Computed values

Ca2CuAgNiO2S2 (I-4m2) was studied in LDA, where its density of electronic states g(E) within roughly 0.2 eV on either side of the Fermi level equals 0.405 states/eV per atom, its spin polarisation in the vicinity of the Fermi level equals -53.31 % and its max. atomic spin moment m_s equals 0.245 μB.
As measured, PtNi3 (Pm-3m) has a = 3.646 Å (295 K). Within r²SCAN, L12 PtNi3 (Pm-3m) is found to have an a of 3.624 Å, a mass per unit volume of 12.95 g cm⁻³, a mean NN distance of 2.562 Å, a shortest Pt nearest-neighbour distance of 2.562 Å and a maximum distance from Pt to its first-shell neighbors of 2.562 Å.
Within LAK, Al4BSb5 (I-4m2) is found to have an orientationally averaged effective hole mass (harmonic average) of 0.183 m₀.
TlGaF6 (R-3) (+1.5% biaxial strain in the (0001) plane) was studied in TASK, where its electron band mass equals 0.67 m₀.
Within r²SCAN, Y6As2P3Te (C2/m) is found to have a bulk modulus K of 84 GPa.
Within PBEsol+DMFT, CoPd2Ni6 (C2/m) is found to have a largest screened d-shell local moment in the paramagnetic phase of 1.618 μB, a largest instantaneous d-electron local moment of 1.881 μB and a mass enhancement m*/m of 3.147.
Within r²SCAN, Ag3PTe2S2 (Pc) (remark: doubtful: it includes the strain energy of another functional's geometry) is found to have an enthalpy of formation of -0.11 eV/atom.
Within r²SCAN, BaPdS2O (Cmcm) is found to have an enthalpy of formation of -1.20 eV/atom.
Within LDA, a two-dimensional (2D) nanosheet of indium(II) selenide is found to have a theoretical E_g (direct) of 1.789 eV.
KCu4S3 (P4/mmm) (-2% biaxial strain in the (001) plane) was studied in HSE06, where its density of electronic states g(E) within roughly 0.2 eV on either side of the Fermi level equals 0.316 states/eV per atom, its strain energy E_s equals 3.765 meV atom⁻¹ and its average in-plane normal stress (+ tensile, − compressive) equals -1.683 GPa.
Within vdW-DF2, beta-Al2TiO5 (Cmcm) (+2% uniaxial strain along [001]) is found to have an electron band mass of 2.38 m₀.
Within LDA, Zr3S5Se (P3m1) (remark: doubtful: it includes the strain energy of another functional's geometry) is found to have an enthalpy of formation of -1.55 eV/atom.